Computed values

Calculations on the (1 1 2) surface plane of PmBi2 (Pnma, No. 62) with r²SCAN yield an E_surf of 0.52 J m⁻².
With the study of adsorption in HSE06+D4 (starting from r²SCAN's structures), we obtain for the (02-21) surface plane of Hf2MoAl3 (R-3m, No. 166) an E_ads of OH (HSE06+D4) of -2.02 eV, an adsorption energy of chlorine from HSE06 with the D4 dispersion correction of -2.64 eV and a HSE06-D4 adsorption energy of Cl relative to that of OH of -0.62 eV.
In experiments on YBi2O4Br (P4/mmm), the volume is 17.10 Å³/atom (diffraction). Calculations on YBi2O4Br (P4/mmm, No. 123) with r²SCAN+rVV10 yield a volume of 17.1 A^3/atom.
Calculations on Co23Rh24AgAs24 (Pm) with r²SCAN (remark: the magnetic order is undecided) yield a net magnetic moment μ of 0.25 μ_B/atom.
Calculations on RbBiO2 (C2/c, No. 15) with HSE yield a theoretical VBM–CBM gap of 2.96 eV.
Calculations on LiIr3 (Imm2, No. 44) with r²SCAN yield a G of 126 GPa and a Young's modulus of elasticity of 325 GPa.
Calculations on ScZrN2 (P63/mmc) with r²SCAN yield a max. atomic moment of 0.20 μ_B, a saturation magnetic polarisation Js of 0.00 T, an absolute spin polarisation at the Fermi level of 0.00 % and a min(E_non-FM) − EFM of -14 meV per magnetic atom.
With the study of a defect (r²SCAN, against HSE06's band edges, with one trapped carrier's self-interaction removed), we obtain for a Ti atom occupying a Te lattice site in BaTe2O6 (Cmcm, No. 63) an E_f(defect) at EF = (EV + EC)/2 for the most favorable chemical potentials of 1.28 eV and a formation energy of the defect on its preferred site (Fermi level at midgap, most favourable chemical potentials) of 1.02 eV.
Calculations on RbScO2 (P6_3/mmc, No. 194) with r²SCAN yield a conduction-band density of states effective mass of 1.56 mₑ, a hole density-of-states effective mass of 10.33 mₑ, a minimum energy separation to the next conduction band for states near the CBM of 0.43 eV, a minimum directional electron effective mass of 0.65 mₑ, a largest principal value of the conduction-band effective mass tensor of 0.78 mₑ and a splitting between the spin-up and spin-down conduction band minima of 0.00 eV.
Calculations on the (1 1 1) surface plane of MoZn3 (Pm-3m, No. 221) with r²SCAN (remark: on (111), O next to Mo and Zn, H to Mo) yield a H2O dissociated-state energy with the fragments next to each other (r2SCAN meta-GGA) of -1.29 eV.
With r²SCAN, we obtain for a F interstitial defect in Hf3Ge2 (P4/mbm, No. 127) a binding energy of an extra fluorine atom to the host lattice of 3.56 eV, an effective volume of one added fluorine atom of 6.3 Å^3 and a change in the cell's net magnetic moment due to a single fluorine interstitial of 0.00 μ_B.
With HSE, we obtain for La2ICl5 (Pm, No. 6) a theoretical minimum direct band gap of 4.68 eV and a theoretical energy gap including spin-orbit interaction of 4.43 eV.
Calculations on CdGa4As4S (R3m) with evGW0 from r²SCAN yield an Eg^dir (evGW₀) of 1.51 eV.
With r²SCAN, we obtain for K2Cd3SiP4 (P-3m1) a net magnetic moment μ of 0.00 μ_B/atom.
Calculations on Sc5Ru (C2/m) with r²SCAN+rVV10 yield a max. atomic moment of 0.59 μ_B, a saturation magnetic polarisation Js of 0.00 T, an absolute spin polarisation at the Fermi level of 0.00 % and a min(E_non-FM) − EFM of -17 meV per magnetic atom.
With r²SCAN+rVV10, we obtain for the (1 1 1) surface plane of Hg3Cd8TcTe12 (P1, No. 1) an E_surf of 0.41 J m⁻².
With r²SCAN, we obtain for MoCd8Zn7Si16P32 (I-4) a G of 49 GPa and a Young's modulus of elasticity of 124 GPa.
With HSEsol, we obtain for Mg4Zn12Te15Se (Cm) a net magnetic moment μ of 0.00 μ_B/atom.
Calculations on the (1 0 0) surface plane of Ag2GeTe3 (Imm2, No. 44) with r²SCAN+rVV10 yield an E_surf of 0.34 J m⁻².
With r²SCAN+rVV10, we obtain for Pr5UN6 (C2/m, No. 12) (remark: 4f moments left out) a net magnetic moment μ of 0.07 μ_B/atom.
Calculations on DyPd2Si2 (I4/mmm, No. 139) with r²SCAN (remark: 4f moments left out) yield a net magnetic moment μ of 0.00 μ_B/atom.
Calculations on the (111) surface of Bi3Ru3O11 (Pn-3) with r²SCAN yield an E_surf of 1.07 J m⁻².
Calculations on LaPtO3 (P2_1/c, No. 14) with HSE yield a theoretical VBM–CBM gap of 2.52 eV.
With a fit to the RPA's screening (on r²SCAN's bands), we obtain for BiMg2O4 (Pmna) a screening parameter of 1.30 Å⁻¹.
With B3LYP, we obtain for Pt2Sc2O7 (Fd-3m, No. 227) a theoretical VBM–CBM gap of 3.75 eV.
With r²SCAN, we obtain for TaRhSn (F-43m) a bulk modulus of 181 GPa.
Calculations on Ga2TeSe (R3m, No. 160) with r²SCAN+rVV10 yield a net magnetic moment μ of 0.00 μ_B/atom.
With r²SCAN, we obtain for SrCu9Ge4 (I4/mcm, No. 140) a crystallographic density Dx of 7.87 g cm⁻³, an energy above the lowest-energy combination of other phases of -24 meV per atom, a crystal binding energy relative to isolated atoms of 3.91 eV atom⁻¹ and an electronic density of states at the Fermi level N(EF) of 0.18 per eV per atom.
With r²SCAN, we obtain for the (2 2 1) surface plane of LiAl31 (Pm-3m, No. 221) an E_surf of 1.04 J m⁻².
With r²SCAN, we obtain for Cu3AsSeS3 (Cm) a G of 33 GPa and a Young's modulus of elasticity of 86 GPa.
Calculations on the (0 1 0) surface plane of HoZr3Ir2 (Pmc2_1, No. 26) with r²SCAN yield a r²SCAN ΔE_ads(F) of -3.205 eV.
Calculations on a neutral vacant C site in Ti3AlC2 MAX phase (C-rich conditions) with GGA-PBEsol yield a ΔEf of 2.57 eV.